Relaxed structures from a DFT study of interstitial W in Sb2Se3 (Pnma)

They can include metastable forms and reference structures, such as a clean host or a free molecule. Learned potentials proposed many of the starting structures, and made any amorphous part.

A periodic cell (Sb24Se36W, charge -1, atomic moments summing to 0.8 μB), relaxed in r2SCAN+rVV10 with forces of up to 0.14 eV/Å left:
61
Lattice="0 0 -11.609 0 -11.9659 0 -12.0115 0 0" pbc="T T T"
Sb -4.237 -5.049 -11.209
Sb -4.275 -8.95 -11.098
W -6.231 -2.362 -11.12
Se -10.415 -8.963 -10.962
Se -10.497 -5.049 -10.893
Se -10.545 -0.983 -10.916
Se -6.674 -4.797 -10.278
Se -6.639 -9.04 -10.084
Se -3.956 -2.832 -9.663
Sb -11.697 -10.897 -9.586
Sb -11.719 -7.056 -9.628
Sb -11.748 -3.026 -9.596
Se -3.51 -11.092 -9.501
Se -3.432 -6.98 -9.378
Se -7.171 -1.164 -9.194
Se -9.565 -10.879 -7.996
Se -9.55 -6.992 -8.018
Se -9.591 -3.032 -8.011
Sb -5.637 -11.037 -7.89
Sb -5.599 -6.993 -7.678
Sb -5.79 -3.09 -7.516
Se -0.685 -4.975 -7.251
Se -0.668 -0.95 -7.281
Se -0.678 -8.942 -7.167
Se -4.384 -8.919 -6.435
Se -4.315 -5.036 -6.357
Se -4.452 -1.05 -6.412
Sb -10.276 -8.921 -6.17
Sb -10.305 -5.019 -6.225
Sb -10.299 -0.972 -6.242
Se -7.538 -11.003 -5.261
Sb -1.751 -10.893 -5.284
Se -7.514 -6.958 -5.276
Sb -1.755 -6.959 -5.305
Sb -1.729 -2.967 -5.306
Se -7.521 -3.079 -5.208
Se -11.371 -10.969 -4.266
Se -11.363 -6.947 -4.263
Se -11.347 -2.957 -4.289
Sb -6.446 -8.98 -3.86
Sb -6.29 -1 -3.904
Sb -6.296 -5.011 -3.768
Se -2.443 -8.932 -3.469
Se -2.443 -4.936 -3.48
Se -2.446 -0.963 -3.504
Se -8.674 -0.979 -2.542
Se -8.582 -9.033 -2.307
Se -8.55 -5.071 -2.35
Sb -0.196 -8.872 -1.966
Sb -0.25 -4.921 -1.945
Sb -0.273 -0.934 -1.944
Se -5.262 -10.947 -1.826
Se -5.197 -2.95 -1.756
Se -5.384 -7.033 -1.539
Sb -8.667 -2.938 -0.701
Se -1.394 -10.832 -0.626
Sb -7.809 -7.217 -0.57
Se -1.464 -6.918 -0.607
Se -1.467 -2.958 -0.586
Sb -7.347 -11.843 -0.386
Sb -4.046 -0.812 -0.104

A periodic cell (Sb48Se72W, charge +4, atomic moments summing to 1.6 μB), relaxed in r2SCAN+rVV10:
121
Lattice="0 11.9659 11.609 0 11.9659 -11.609 -12.0115 0 11.609" pbc="T T T"
Se -0.621 10.955 -7.255
Se -0.621 14.961 -7.245
Sb -1.761 12.965 -5.285
Sb -1.814 8.955 -5.24
Sb -6.292 10.921 -4.076
Se -2.53 6.975 -3.464
Se -2.557 10.939 -3.522
Se -2.558 14.976 -3.521
Sb -0.336 2.97 -2.042
Sb -0.359 10.962 -1.896
Sb -0.36 14.948 -1.893
Sb -0.344 6.945 -1.826
Se -5.389 12.957 -1.776
Sb -0.34 18.97 -1.82
Se -5.439 9.041 -1.494
Se -5.441 16.875 -1.506
Sb -7.878 12.955 -1.296
Se -1.476 4.914 -0.567
Se -1.591 8.968 -0.578
Se -1.627 12.956 -0.639
Se -1.59 16.944 -0.577
Se -1.477 21 -0.569
Sb -7.814 8.915 -0.477
Sb -4.322 7.069 0.396
Sb -4.329 18.852 0.387
Sb -4.432 11.057 0.488
Sb -4.431 14.866 0.497
Se -10.314 11.16 0.72
W -8.633 12.957 1.269
Se -6.729 7.059 1.438
Se -6.866 11.086 1.605
Se -6.867 14.843 1.605
Se -3.487 5.078 2.217
Se -3.637 9.096 2.217
Se -3.64 16.829 2.217
Se -3.496 20.836 2.21
Sb -11.733 12.962 2.268
Se -3.566 12.963 2.305
Se -9.426 8.959 3.627
Se -9.423 16.961 3.637
Se -9.476 12.96 3.681
Sb -5.653 5.047 3.776
Sb -5.654 20.88 3.78
Sb -5.728 9.009 3.95
Sb -5.682 12.965 4.012
Sb -5.729 16.918 3.951
Se -0.606 6.935 4.182
Se -0.602 18.979 4.172
Se -0.685 10.965 4.337
Se -0.687 14.951 4.335
Se -4.479 3.042 5.115
Se -4.476 22.873 5.115
Se -4.46 7.036 5.174
Se -4.458 18.889 5.174
Sb -10.247 6.864 5.322
Se -4.464 10.951 5.268
Se -4.462 14.974 5.267
Sb -10.248 19.056 5.322
Sb -10.316 10.802 5.572
Sb -10.316 15.117 5.581
Sb -1.723 12.956 6.136
Se -7.552 5.073 6.34
Se -7.553 20.839 6.34
Sb -1.811 5 6.369
Sb -1.791 8.991 6.367
Sb -1.793 16.913 6.364
Se -7.558 8.982 6.5
Se -7.536 12.962 6.495
Se -7.559 16.932 6.504
Se -11.373 5.01 7.277
Se -11.375 8.918 7.3
Se -11.373 16.998 7.304
Se -11.387 12.956 7.361
Sb -6.288 3.021 7.531
Sb -6.357 6.973 7.804
Sb -6.357 18.935 7.801
Sb -6.362 10.974 7.878
Sb -6.356 14.938 7.883
Se -2.529 6.971 8.149
Se -2.531 10.956 8.077
Se -2.532 14.962 8.08
Se -8.633 3.082 9.009
Se -8.634 22.822 9.014
Se -8.564 6.986 9.369
Se -8.554 10.981 9.396
Se -8.549 14.937 9.398
Se -8.558 18.93 9.376
Sb -0.337 10.975 9.562
Se -5.393 8.958 10.143
Se -5.36 12.959 10.142
Se -5.385 16.961 10.143
Se -1.447 12.96 10.975
Sb -7.815 5.03 11.124
Sb -7.774 8.975 11.211
Sb -7.751 12.955 11.187
Sb -7.763 16.932 11.214
Sb -4.241 10.918 12.047
Sb -4.236 15.002 12.05
Se -10.527 10.997 12.211
Se -10.522 14.912 12.207
Se -10.314 2.806 12.328
Se -10.535 7.001 12.301
Se -10.536 18.915 12.3
Se -6.735 6.888 13.038
Se -6.616 10.944 13.135
Se -6.612 14.973 13.139
Sb -11.725 9.013 13.585
Sb -11.726 12.957 13.594
Sb -11.719 16.901 13.574
Se -3.418 12.958 13.836
Sb -11.654 5.088 13.874
Sb -11.669 20.821 13.886
Se -9.509 9.035 15.12
Se -9.54 12.96 15.129
Se -9.509 16.881 15.121
Sb -5.632 12.961 15.312
Sb -10.285 10.987 16.954
Sb -10.29 14.937 16.956
Se -7.498 12.954 17.873
Se -11.376 8.947 18.896
Se -11.405 12.957 18.896

A periodic cell (Sb48Se72W, charge +2, atomic moments summing to 1.7 μB), relaxed in r2SCAN+rVV10:
121
Lattice="0 11.9659 11.609 0 11.9659 -11.609 -12.0115 0 11.609" pbc="T T T"
Se -0.768 14.9 -7.237
Se -0.715 11.033 -7.143
Sb -1.785 8.993 -5.253
Sb -1.908 12.892 -5.348
Sb -6.35 10.958 -3.838
Se -2.843 15.096 -3.655
Se -2.501 6.92 -3.499
Se -2.577 10.889 -3.454
W -0.746 14.776 -2.451
Se -8.515 10.961 -2.253
Sb -0.442 18.942 -2.053
Sb -0.301 6.961 -1.955
Sb -0.311 10.904 -1.979
Sb -0.296 2.978 -1.936
Se -5.318 8.989 -1.488
Se -5.33 12.963 -1.528
Se -5.35 16.96 -1.527
Se -1.3 13.097 -0.778
Se -1.425 16.775 -0.757
Se -1.497 4.945 -0.601
Se -1.506 8.899 -0.578
Se -1.543 20.985 -0.614
Sb -7.72 8.954 -0.475
Sb -7.707 12.959 -0.467
Sb -4.197 6.998 0.434
Sb -4.216 10.957 0.444
Sb -4.228 14.973 0.405
Sb -4.231 18.977 0.453
Se -10.453 11.026 0.604
Se -6.59 7.012 1.489
Se -6.583 11.005 1.512
Se -6.597 14.966 1.484
Sb -11.706 12.966 1.93
Se -3.421 13.002 2.238
Se -3.435 16.941 2.239
Se -3.454 5.016 2.278
Se -3.444 9.011 2.28
Se -3.433 20.912 2.275
Se -9.528 9.096 3.588
Se -9.544 12.991 3.563
Se -9.541 16.872 3.602
Sb -5.62 12.942 3.732
Sb -5.664 5.015 3.777
Sb -5.629 9.014 3.813
Sb -5.62 16.996 3.756
Sb -5.61 20.926 3.816
Se -0.596 10.949 4.284
Se -0.554 14.971 4.285
Se -0.579 18.98 4.315
Se -0.675 6.934 4.366
Se -4.546 3.001 5.134
Se -4.494 7.007 5.186
Se -4.465 10.997 5.185
Se -4.449 14.969 5.17
Se -4.439 18.923 5.189
Se -4.463 22.936 5.197
Sb -10.256 10.972 5.303
Sb -10.274 18.958 5.334
Sb -10.363 14.966 5.371
Sb -10.241 7.035 5.484
Sb -1.954 4.993 6.064
Sb -1.793 8.971 6.279
Sb -1.723 12.955 6.262
Sb -1.714 16.966 6.275
Se -7.546 0.981 6.429
Se -7.538 5.009 6.446
Se -7.54 9.021 6.449
Se -7.543 12.996 6.415
Se -7.532 16.937 6.446
Se -7.513 20.901 6.439
Se -11.308 4.987 7.282
Se -11.395 8.974 7.366
Se -11.724 16.721 7.426
Sb -6.148 14.957 7.5
Se -11.643 13.11 7.617
Sb -6.381 2.991 7.813
Sb -6.356 7 7.791
Sb -6.354 11 7.789
Sb -6.298 18.931 7.79
Se -2.615 7.021 8.036
Se -2.514 11.009 8.062
Se -2.458 14.954 8.054
Se -8.555 2.991 9.363
Se -8.526 6.994 9.37
Se -8.512 10.998 9.39
Se -8.321 14.916 9.407
Se -8.454 18.936 9.379
Sb -0.325 10.958 9.642
Se -5.351 8.979 10.119
Se -5.205 16.971 10.139
Se -5.309 12.955 10.188
Sb -10.726 16.081 10.364
Se -1.529 12.97 10.974
Sb -7.719 4.986 11.154
Sb -7.737 8.996 11.158
Sb -7.693 12.956 11.227
Sb -7.561 16.972 11.208
Sb -4.245 10.965 12.048
Sb -4.184 14.945 12.078
Se -10.468 2.971 12.256
Se -10.445 6.895 12.281
Se -10.485 10.885 12.294
Se -10.522 19.059 12.315
Se -10.219 14.963 12.669
Se -6.607 6.961 13.121
Se -6.61 10.929 13.147
Se -6.565 14.963 13.142
Sb -11.707 21.026 13.53
Sb -11.715 4.949 13.567
Sb -11.686 8.907 13.572
Sb -11.659 12.867 13.75
Se -3.455 12.93 13.883
Sb -11.654 17.099 13.909
Se -9.489 8.872 15.2
Se -9.46 12.903 15.206
Se -9.429 17.064 15.276
Sb -5.658 12.948 15.391
Sb -10.258 10.938 17.035
Sb -10.218 14.954 17.048
Se -11.401 8.957 18.919
Se -11.318 12.959 18.874

A periodic cell (Sb48Se72W), relaxed in r2SCAN+rVV10:
121
Lattice="0 11.9659 11.609 0 11.9659 -11.609 -12.0115 0 11.609" pbc="T T T"
Se -0.634 10.963 -7.303
Se -0.633 14.997 -7.259
Sb -1.716 8.966 -5.364
Sb -1.744 13.025 -5.303
Sb -6.194 10.975 -3.821
Se -2.488 6.956 -3.551
Se -2.472 10.961 -3.54
Se -2.488 14.98 -3.485
Se -8.374 10.947 -2.229
Sb -0.324 6.973 -1.978
Sb -0.3 10.887 -1.971
Sb -0.354 3.03 -1.872
Sb -0.383 14.867 -1.83
Sb -0.256 18.893 -1.646
Se -5.336 12.964 -1.465
Se -5.35 16.949 -1.504
Se -5.306 8.949 -1.445
Se -1.54 5.034 -0.577
Se -1.506 8.939 -0.616
Se -1.499 12.807 -0.575
Se -1.566 20.869 -0.567
Sb -7.697 8.942 -0.418
Sb -7.712 12.984 -0.408
Se -1.651 16.447 -0.236
Sb -4.237 18.982 0.436
Sb -4.228 6.976 0.5
Sb -4.245 10.999 0.497
Sb -4.236 15.026 0.509
Se -10.497 10.931 0.74
Se -6.615 6.957 1.537
Se -6.628 10.967 1.537
Se -6.715 14.988 1.526
Sb -11.714 13.017 2.108
Se -3.454 4.954 2.296
Se -3.444 8.979 2.292
Se -3.483 12.994 2.297
Se -3.518 16.963 2.317
Se -3.452 20.926 2.259
Se -9.504 8.956 3.543
Se -9.509 12.969 3.583
Se -9.471 16.958 3.57
Sb -5.641 8.967 3.835
Sb -5.708 12.999 3.798
Sb -5.639 4.968 3.865
Sb -5.691 16.953 3.854
Sb -5.614 20.934 3.857
Se -0.642 14.933 4.283
Se -0.632 18.916 4.321
Se -0.658 10.94 4.401
Se -0.609 7.067 4.47
Se -4.522 11.028 5.146
Se -4.43 2.978 5.22
Se -4.449 6.945 5.194
Se -4.502 14.963 5.201
Se -4.43 18.919 5.185
Se -4.393 22.925 5.179
Sb -10.181 18.851 5.335
Sb -10.242 6.946 5.358
Sb -10.265 10.947 5.376
Sb -10.281 14.933 5.464
Sb -1.736 16.931 6.245
Sb -1.915 9.146 6.253
Sb -1.798 12.953 6.337
Sb -1.653 5.153 6.352
Se -7.521 8.961 6.419
Se -7.555 12.969 6.448
Se -7.359 20.934 6.43
Se -7.487 0.951 6.46
Se -7.519 4.961 6.456
Se -7.525 16.966 6.483
Se -11.347 4.967 7.273
Se -11.346 8.946 7.293
Se -11.335 12.949 7.281
Se -11.275 16.976 7.337
Se -10.566 20.952 7.701
Sb -6.342 2.972 7.841
Sb -6.344 6.961 7.811
Sb -6.34 10.96 7.765
Sb -6.35 14.94 7.813
Sb -6.266 18.924 7.824
Se -2.513 14.977 8.098
Se -2.414 7.159 8.219
Se -2.588 10.942 8.181
W -0.595 9.317 8.642
Se -8.525 2.971 9.383
Se -8.517 6.991 9.361
Se -8.503 10.954 9.356
Se -8.513 14.945 9.392
Se -8.442 18.9 9.405
Se -5.328 8.969 10.133
Se -5.32 12.941 10.113
Se -5.308 16.922 10.157
Se -1.5 12.957 10.953
Sb -7.713 4.979 11.204
Sb -7.721 8.954 11.177
Sb -7.698 12.923 11.169
Sb -7.686 16.911 11.202
Sb -4.22 10.96 12.055
Sb -4.214 14.946 12.086
Se -10.447 6.98 12.248
Se -10.431 10.929 12.236
Se -10.515 3.047 12.313
Se -10.405 14.877 12.334
Se -10.475 18.933 12.281
Se -6.637 6.988 13.103
Se -6.601 10.955 13.11
Se -6.598 14.912 13.124
Sb -11.687 5.04 13.619
Sb -11.597 8.967 13.612
Sb -11.67 12.906 13.566
Sb -11.726 16.84 13.611
Sb -11.728 20.87 13.676
Se -3.423 12.942 13.881
Se -9.44 8.982 15.181
Se -9.47 12.92 15.162
Se -9.464 16.946 15.155
Sb -5.593 12.965 15.454
Sb -10.231 11.043 16.928
Sb -10.263 15.011 16.953
Se -11.386 13.012 18.847
Sb -11.478 11.603 21.464

A periodic cell (Sb48Se72W, charge -2, atomic moments summing to 1.6 μB), relaxed in r2SCAN+rVV10:
121
Lattice="0 11.9659 11.609 0 11.9659 -11.609 -12.0115 0 11.609" pbc="T T T"
Se -0.627 10.96 -7.321
Se -0.623 14.997 -7.265
Sb -1.739 8.939 -5.362
Sb -1.708 12.982 -5.35
Sb -6.262 10.893 -3.887
Se -2.488 6.954 -3.559
Se -2.476 10.977 -3.57
Se -2.454 14.959 -3.537
Sb -0.314 2.971 -2.002
Sb -0.292 6.94 -2.012
Sb -0.284 10.944 -2.026
Sb -0.227 14.986 -2.025
Sb -0.267 18.944 -1.963
Se -5.22 9.003 -1.868
Se -5.247 12.987 -1.757
Se -5.351 16.902 -1.487
Se -1.504 4.966 -0.65
Se -1.469 8.935 -0.66
Se -1.399 13.011 -0.686
Se -1.464 16.933 -0.641
Se -1.498 20.914 -0.603
Sb -7.33 12.069 -0.343
Sb -4.043 11.121 -0.11
Sb -4.288 6.953 0.365
Sb -4.257 18.927 0.434
W -6.22 9.591 0.455
Sb -4.236 14.953 0.486
Se -10.532 10.994 0.687
Se -6.722 7.11 1.295
Se -6.592 14.823 1.538
Se -3.92 9.071 1.992
Sb -11.696 13.03 2.028
Se -3.501 12.79 2.099
Se -3.46 5.015 2.199
Se -3.428 16.903 2.244
Se -3.435 20.945 2.22
Se -7.129 10.744 2.509
Se -9.464 16.963 3.539
Se -9.555 8.86 3.592
Se -9.518 13.013 3.581
Sb -5.62 12.8 3.707
Sb -5.615 16.844 3.832
Sb -5.627 20.898 3.766
Sb -5.572 5.019 3.924
Sb -5.808 8.895 4.062
Se -0.618 6.985 4.32
Se -0.634 10.954 4.302
Se -0.662 14.888 4.346
Se -0.695 18.881 4.323
Se -4.419 2.987 5.149
Se -4.413 18.938 5.113
Se -4.43 22.955 5.127
Se -4.416 10.833 5.178
Se -4.38 14.981 5.204
Se -4.287 6.793 5.334
Sb -10.257 10.962 5.343
Sb -10.31 6.896 5.363
Sb -10.233 15.002 5.375
Sb -10.239 18.954 5.359
Sb -1.78 16.875 6.243
Se -7.537 1.047 6.331
Sb -1.71 5.019 6.271
Sb -1.704 8.969 6.274
Sb -1.747 12.946 6.252
Se -7.46 20.891 6.33
Se -7.526 5.044 6.353
Se -7.511 12.873 6.384
Se -7.493 16.886 6.366
Se -7.535 8.947 6.475
Se -11.389 4.911 7.309
Se -11.364 8.951 7.294
Se -11.321 12.955 7.285
Se -11.305 17.005 7.314
Sb -6.308 14.92 7.673
Sb -6.466 2.981 7.789
Sb -6.314 6.915 7.804
Sb -6.34 10.965 7.833
Sb -6.245 18.963 7.765
Se -2.452 6.984 8.109
Se -2.5 10.932 8.094
Se -2.524 14.901 8.087
Se -8.629 22.993 9.05
Se -8.517 18.903 9.181
Se -8.557 2.923 9.345
Se -8.502 14.901 9.278
Se -8.496 6.918 9.377
Se -8.507 10.909 9.369
Sb -0.331 10.954 9.656
Se -5.37 16.915 9.996
Se -5.335 8.933 10.135
Se -5.341 12.937 10.083
Sb -8.661 21.026 10.862
Se -1.508 12.952 10.998
Sb -7.75 16.949 11.043
Sb -7.77 4.748 11.085
Sb -7.719 12.955 11.135
Sb -7.71 8.87 11.209
Sb -4.244 10.974 12.033
Sb -4.249 14.968 12.055
Se -10.446 2.991 12.245
Se -10.448 6.971 12.227
Se -10.448 10.947 12.222
Se -10.425 14.947 12.234
Se -10.491 18.882 12.283
Se -6.651 14.998 13.033
Se -6.606 6.96 13.138
Se -6.622 10.971 13.087
Sb -11.636 4.973 13.575
Sb -11.66 8.96 13.557
Sb -11.639 12.944 13.554
Sb -11.689 16.88 13.593
Sb -11.715 20.907 13.62
Se -3.48 12.983 13.835
Se -9.476 8.971 15.124
Se -9.488 12.95 15.144
Se -9.514 16.897 15.175
Sb -5.661 12.976 15.444
Sb -10.251 10.945 16.937
Sb -10.272 14.911 17.001
Se -11.318 8.979 18.909
Se -11.378 12.911 18.913

A periodic cell (Sb48Se72W, charge -4, atomic moments summing to 1.6 μB), relaxed in r2SCAN+rVV10:
121
Lattice="0 11.9659 11.609 0 11.9659 -11.609 -12.0115 0 11.609" pbc="T T T"
Sb -0.232 13.457 -9.917
Se -0.673 10.985 -7.194
Se -0.472 14.922 -7.068
Sb -1.738 12.896 -5.352
Sb -1.881 8.858 -5.283
Sb -6.347 11.013 -3.815
Se -2.647 10.894 -3.491
Se -2.569 14.942 -3.517
Se -2.447 6.939 -3.44
Sb -0.164 2.983 -2.356
Sb -0.394 11.012 -2.095
Sb -0.289 18.863 -2.138
Sb -0.389 14.937 -2.027
Sb -0.158 7.08 -1.729
Se -5.501 12.978 -1.734
Se -5.386 9.024 -1.507
Se -1.445 4.949 -0.693
Sb -7.852 12.939 -0.626
Se -1.563 12.93 -0.606
Se -1.507 16.942 -0.616
Se -1.515 20.945 -0.611
Se -1.619 8.889 -0.533
Sb -7.785 9.055 -0.399
Sb -4.323 7.145 0.453
Sb -4.18 18.849 0.509
Se -10.439 10.812 0.56
Sb -4.303 11.152 0.622
Sb -4.066 14.995 0.707
Se -6.764 14.951 1.098
Se -6.793 11.09 1.387
Se -6.688 7.058 1.526
Sb -0.49 4.408 1.763
Se -3.491 5.054 2.227
Se -3.524 20.818 2.244
Se -3.552 9.163 2.296
Se -3.659 13.074 2.428
Se -3.627 16.931 2.381
W -8.441 15.187 3.033
Se -9.073 17.606 3.185
Se -9.408 12.794 3.454
Se -9.578 8.952 3.598
Sb -5.682 4.991 3.856
Sb -5.717 9.062 4.044
Sb -5.676 20.855 4.013
Sb -6.569 16.93 4.134
Sb -6.574 13.402 4.189
Se -0.721 14.941 4.343
Se -0.667 6.956 4.402
Se -0.734 10.975 4.398
Se -0.719 18.904 4.382
Se -4.452 2.975 5.125
Se -4.433 6.987 5.133
Se -4.466 22.954 5.105
Sb -10.268 6.94 5.25
Sb -9.914 14.665 5.276
Sb -10.247 18.996 5.315
Se -4.418 10.799 5.424
Se -4.686 15.006 5.365
Se -4.335 19.258 5.507
Sb -10.387 10.73 5.573
Sb -1.68 4.94 6.255
Se -7.51 5.05 6.322
Sb -1.776 8.955 6.319
Sb -1.834 12.902 6.255
Sb -1.81 16.988 6.252
Se -7.517 9.073 6.414
Se -7.55 20.876 6.395
Se -7.649 16.984 6.615
Se -7.616 13.023 6.662
Se -11.411 4.95 7.307
Se -11.333 8.926 7.348
Se -11.394 16.952 7.474
Se -11.482 12.815 7.563
Sb -6.13 10.897 7.734
Sb -6.406 2.979 7.768
Sb -6.293 6.944 7.81
Sb -6.195 15.018 7.772
Sb -6.256 19.068 7.846
Se -2.555 6.949 8.112
Se -2.506 14.953 8.115
Se -2.46 10.978 8.169
Se -8.653 3.017 9.17
Se -8.545 7.079 9.2
Se -8.574 22.842 9.231
Se -8.494 11.03 9.308
Se -8.514 14.987 9.394
Se -8.526 18.927 9.364
Sb -0.183 10.848 9.699
Se -5.445 4.983 9.839
Se -5.334 8.964 10.012
Se -5.314 12.982 10.135
Se -5.331 17.009 10.168
Se -1.398 13.023 10.925
Sb -7.775 5.058 10.995
Sb -7.745 8.968 11.088
Sb -7.747 12.944 11.093
Sb -7.756 16.99 11.146
Sb -4.279 10.888 12.023
Sb -4.268 14.985 12.041
Se -10.467 7.228 12.102
Se -10.509 11.041 12.245
Se -10.509 14.938 12.272
Se -10.478 18.872 12.266
Se -10.208 3.152 12.636
Se -6.653 6.925 12.882
Se -6.648 10.924 13.067
Se -6.613 14.976 13.13
Sb -11.798 9.005 13.383
Sb -11.749 20.946 13.374
Sb -11.797 12.972 13.521
Sb -11.795 16.925 13.502
Se -3.486 12.924 13.812
Se -9.584 12.948 15.136
Se -9.57 16.91 15.121
Se -9.572 9.021 15.159
Sb -5.683 12.961 15.387
Sb -10.287 10.963 16.875
Sb -10.331 14.953 16.955
Se -7.54 12.899 17.931
Se -11.437 12.978 18.939
Se -11.375 8.963 19.014

A periodic cell (Sb48Se72W, charge +6), relaxed in r2SCAN+rVV10:
121
Lattice="0 11.9659 11.609 0 11.9659 -11.609 -12.0115 0 11.609" pbc="T T T"
Sb -0.038 12.969 -10.182
Se -0.595 10.976 -7.258
Se -0.59 14.952 -7.256
Sb -1.794 9.058 -5.371
Sb -1.745 12.975 -5.394
Sb -6.272 10.934 -4.107
Se -2.543 10.967 -3.594
Se -2.546 14.97 -3.594
Se -2.528 7.039 -3.51
Sb -0.27 3.072 -2.223
Sb -0.373 6.975 -1.86
Sb -0.38 10.975 -1.934
Sb -0.383 14.954 -1.932
Sb -0.366 18.95 -1.853
Se -5.371 12.966 -1.783
Se -5.435 9.054 -1.522
Se -5.442 16.878 -1.549
Sb -7.854 12.964 -1.241
Se -1.648 12.962 -0.668
Se -1.442 4.919 -0.624
Sb -7.825 8.897 -0.565
Se -1.614 9.018 -0.594
Se -1.614 16.913 -0.59
Se -1.436 21.009 -0.627
Sb -4.318 7.102 0.38
Sb -4.351 11.068 0.419
Sb -4.372 14.859 0.426
Sb -4.325 18.822 0.373
Se -10.247 11.228 0.662
Se -6.726 7.084 1.417
Se -6.902 11.091 1.49
W -8.504 12.957 1.54
Se -6.914 14.856 1.482
Se -3.477 5.093 2.192
Se -3.647 9.129 2.196
Se -3.685 12.972 2.249
Se -3.657 16.808 2.197
Se -3.488 20.823 2.187
Se -9.423 8.955 3.6
Se -9.405 16.972 3.6
Sb -5.659 5.059 3.734
Se -9.316 12.971 3.692
Sb -5.661 20.875 3.739
Sb -5.735 9.039 3.954
Sb -5.735 16.906 3.956
Se -0.594 6.946 4.11
Se -0.598 18.981 4.113
Sb -5.745 12.976 4.217
Se -0.677 10.952 4.311
Se -0.677 14.972 4.305
Se -4.478 3.052 5.084
Se -4.469 7.068 5.135
Se -4.468 18.868 5.145
Se -4.473 22.869 5.083
Sb -10.208 6.873 5.211
Sb -10.199 19.044 5.188
Se -4.422 10.963 5.272
Se -4.423 14.983 5.277
Sb -10.355 10.772 5.632
Sb -10.363 15.145 5.654
Sb -1.686 12.965 6.045
Sb -1.79 4.923 6.248
Se -7.545 5.062 6.316
Se -7.55 20.865 6.317
Sb -1.81 8.941 6.394
Sb -1.818 16.979 6.392
Se -7.542 8.985 6.48
Se -7.491 12.971 6.539
Se -7.55 16.947 6.498
Se -11.396 5.03 7.318
Se -11.374 8.906 7.269
Se -11.374 12.969 7.318
Se -11.371 17.023 7.279
Sb -6.271 3.02 7.501
Sb -6.345 6.968 7.768
Sb -6.342 18.955 7.761
Sb -6.335 10.947 7.937
Sb -6.331 14.979 7.944
Se -2.519 10.965 8.041
Se -2.526 14.964 8.047
Se -2.531 6.921 8.104
Se -8.62 3.067 9.01
Se -8.614 22.848 9.019
Se -8.571 7.016 9.31
Se -8.562 18.922 9.329
Sb -0.255 10.869 9.367
Se -8.551 10.985 9.387
Se -8.546 14.948 9.393
Se -5.395 8.95 10.123
Se -5.365 12.962 10.116
Se -5.391 16.982 10.129
Se -1.508 12.971 10.813
Sb -7.83 5.067 11.026
Sb -7.768 8.973 11.209
Sb -7.752 12.962 11.18
Sb -7.759 16.951 11.225
Sb -4.234 10.903 12.032
Sb -4.232 15.026 12.039
Se -10.533 11.028 12.173
Se -10.533 14.899 12.174
Se -10.255 2.75 12.273
Se -10.549 7.012 12.267
Se -10.558 18.914 12.273
Se -6.734 6.878 13.013
Se -6.612 10.93 13.114
Se -6.614 14.989 13.12
Sb -11.737 9.036 13.512
Sb -11.74 16.887 13.516
Sb -11.757 12.963 13.574
Se -3.429 12.962 13.81
Sb -11.66 5.11 13.856
Sb -11.682 20.805 13.868
Se -9.494 9.054 15.047
Se -9.532 12.965 15.09
Se -9.5 16.872 15.057
Sb -5.636 12.964 15.306
Sb -10.264 10.995 16.885
Sb -10.27 14.937 16.893
Se -7.491 12.957 17.841
Se -11.392 8.943 18.942
Se -11.392 12.962 18.867
